Calculations on Zn2CaAs2 (P-3m1) with GGA-PBE yield a volume of 21.4 Å³ per atom. Measurements on it find a volume of 21.03 Å³/atom (diffraction).
Calculations on the (001) surface of Sc2AlN3 (Immm) (18.3 Å film) with GGA-PBEsol yield a surface energy of 2.81 J/m².
Calculations on a Cu substitutional on Ag (CuAg) in Ta2AgLiO6 (R3) (on 1 of 4 sublattice sites) with GGA-PBEsol yield a lattice constant a of 5.296 Å, a lattice constant c of 13.87 Å, a mean distance from the doped site to its 3 nearest neighbours of 2.047 Å and a change in volume per atom of -1.666 %.
Calculations on the (100) RuTiO4 surface (P-42_1m) (film thickness 7.0 Å) with r2SCAN meta-GGA yield a density of states within about 0.2 eV of the Fermi level of 0.711 states/eV per atom.